Computed values

Be2Si2P3Sb in C2, monoclinic was studied in N12, where its calculated VBM–CBM gap equals 0.73 eV.
Within HSE06, Sr3ZnN2O in P4/mmm is found to have a calculated VBM–CBM gap of 1.80 eV.
GaLiSSe in I212121, orthorhombic was studied in HSE06, where its calculated VBM–CBM gap equals 3.70 eV.
Within GGA-PBEsol, Cr2FeS4 in C2/m, monoclinic (at a pressure of 6 GPa) is found to have a calculated VBM–CBM gap of 0.00 eV.
Within HSE06, CdMgSeTe in I212121, orthorhombic is found to have a calculated VBM–CBM gap of 2.15 eV.
Al2PSb in R3m was studied in PBE0-1/3, where its calculated VBM–CBM gap equals 2.11 eV.
AlBP2 in P3m1, trigonal (uniaxial strain ε = -1% along [11-20]) was studied in PBEsol+D3(BJ) (remark: doubtful: the gap is so narrow that the bands may be crossed or inverted), where its calculated VBM–CBM gap equals 0.04 eV.
CuCo2Y2 in Immm, orthorhombic (at the lattice parameters of Y2Ir2Cu) was studied in HSE06, where its calculated VBM–CBM gap equals 0.00 eV.
Within HISS, NbAs in I41md, tetragonal is found to have a calculated VBM–CBM gap of 0.00 eV. In experiments on it, the band gap is 0 eV (metallic, no gap).
AuIn2SbTe2 in I-4m2 was studied in HSE06, where its calculated VBM–CBM gap equals 0.00 eV.
Within GGA-PBEsol, InSiCN in P3m1, trigonal is found to have a calculated VBM–CBM gap of 1.56 eV.
Within r²SCANh, AgScSrSe3 in Cmcm, orthorhombic is found to have a calculated VBM–CBM gap of 1.84 eV.
Within HSE06, Cr2Sn3Ge in Amm2 is found to have a calculated VBM–CBM gap of 0.83 eV.
Bi4Sr4Rb3K in I4mm, tetragonal (+2.4% isotropic strain within the (001) plane) was studied in MN15, where its calculated VBM–CBM gap equals 1.77 eV.
Within SCAN, Al3Ti2Hf2 in P6/mmm, hexagonal is found to have a calculated VBM–CBM gap of 0.00 eV.
Ag4LiBr5 in I4/m, tetragonal was studied in vdW-DF-cx, where its calculated VBM–CBM gap equals 1.21 eV.